r²SCAN, Reuss's bound at 300 K gives HfNbO4 (I41md) a r2SCAN-calculated K_Reuss at 300 K of 228.6 GPa. r²SCAN+rVV10, Reuss's bound at 300 K predicts that V3Ga2N (P4132, #213) has a r2SCAN-calculated K_Reuss at 300 K of 209.4 GPa. r²SCAN, Reuss's bound at 300 K predicts that Zr3Si (P42/n, #86) has a r2SCAN-calculated K_Reuss at 300 K of 114.9 GPa. r²SCAN, Reuss's bound at 300 K gives Ag16InB15Se32 (I-4, #82) a r2SCAN-calculated K_Reuss at 300 K of 69.9 GPa. r²SCAN, Reuss's bound at 300 K gives A-site-ordered perovskite SrCu3Sn4O12 a r2SCAN-calculated K_Reuss at 300 K of 191.1 GPa. r²SCAN+rVV10, Reuss's bound at 300 K predicts that Ca4LaTe5 (I4/mmm, #139) has a r2SCAN-calculated K_Reuss at 300 K of 43.1 GPa. r²SCAN, Reuss's bound at 300 K predicts that inverse perovskite Ti3InN has a r2SCAN-calculated K_Reuss at 300 K of 146.3 GPa. r²SCAN, Reuss's bound at 300 K gives melilite-type Sr2MgSi2O7 a r2SCAN-calculated K_Reuss at 300 K of 90.3 GPa. When it is measured, the bulk modulus is 107 GPa (high-pressure synchrotron X-ray diffraction). r²SCAN, Reuss's bound at 300 K predicts that Sc5GeS5 (C2/m, #12) has a r2SCAN-calculated K_Reuss at 300 K of 79.4 GPa. r²SCAN+rVV10, Reuss's bound at 300 K predicts that trigonal LiNbO3 has a r2SCAN-calculated K_Reuss at 300 K of 113.2 GPa. In the lab, it shows a bulk modulus of 115.4 GPa (single crystal, 298 K, constant E, Reuss value from measured single-crystal elastic constants). r²SCAN, Reuss's bound at 300 K gives SrNb8O14 (Pbam, #55) a r2SCAN-calculated K_Reuss at 300 K of 179.0 GPa. r²SCAN, Reuss's bound at 300 K predicts that CaYBiSe4 (P2/m, #10) has a r2SCAN-calculated K_Reuss at 300 K of 40.5 GPa. r²SCAN, Reuss's bound at 300 K predicts that B2 NiAl has a r2SCAN-calculated K_Reuss at 300 K of 168.3 GPa. Measurements on it find a bulk modulus of 166 GPa. r²SCAN, Reuss's bound at 300 K predicts that BaSn3O4 (P-62c) has a r2SCAN-calculated K_Reuss at 300 K of 34.5 GPa. r²SCAN, Reuss's bound at 300 K gives BaCaO2 (R-3m, #166) a r2SCAN-calculated K_Reuss at 300 K of 84.6 GPa. r²SCAN, Reuss's bound at 300 K gives Y3Ni6Ge2 (Im-3m, #229) a r2SCAN-calculated K_Reuss at 300 K of 114.4 GPa. r²SCAN, Reuss's bound at 300 K gives L12 Ni3Cu a r2SCAN-calculated K_Reuss at 300 K of 193.9 GPa. r²SCAN+rVV10, Reuss's bound at 300 K predicts that spinel Lu2MgS4 has a r2SCAN-calculated K_Reuss at 300 K of 70.8 GPa. r²SCAN, Reuss's bound at 300 K gives Hf3GeO8 (I-42m, #121) a r2SCAN-calculated K_Reuss at 300 K of 217.1 GPa. r²SCAN, Reuss's bound at 300 K predicts that Ca6GeO8 (Fm-3m, #225) has a r2SCAN-calculated K_Reuss at 300 K of 110.3 GPa. r²SCAN+rVV10, Reuss's bound at 300 K gives TaBSe (R-3m) a r2SCAN-calculated K_Reuss at 300 K of 54.0 GPa. r²SCAN, Reuss's bound at 300 K gives ScZrN2 (P4/mmm, #123) a r2SCAN-calculated K_Reuss at 300 K of 232.7 GPa. r²SCAN, Reuss's bound at 300 K predicts that corundum-type Mg4Ta2O9 (P-3c1, #165) has a r2SCAN-calculated K_Reuss at 300 K of 155.4 GPa. r²SCAN, Reuss's bound at 300 K predicts that BaTb2MgO5 (Pnma, #62) has a r2SCAN-calculated K_Reuss at 300 K of 130.0 GPa. r²SCAN, Reuss's bound at 300 K gives MgTi4N5 (I4/m, #87) a r2SCAN-calculated K_Reuss at 300 K of 258.7 GPa. r²SCAN, Reuss's bound at 300 K gives Sc2PtSi3 (Fmmm, #69) a r2SCAN-calculated K_Reuss at 300 K of 107.2 GPa. r²SCAN, Reuss's bound at 300 K gives Zr5Sb3O (P63/mcm, #193) a r2SCAN-calculated K_Reuss at 300 K of 125.5 GPa. r²SCAN, Reuss's bound at 300 K predicts that Y2Cu3Ga5 (Ibam, #72) has a r2SCAN-calculated K_Reuss at 300 K of 94.8 GPa. r²SCAN, Reuss's bound at 300 K gives Y4TlS2 (Cmcm, #63) a r2SCAN-calculated K_Reuss at 300 K of 73.7 GPa. r²SCAN, Reuss's bound at 300 K predicts that Mg2IrCu3 (R-3m, #166) has a r2SCAN-calculated K_Reuss at 300 K of 123.6 GPa.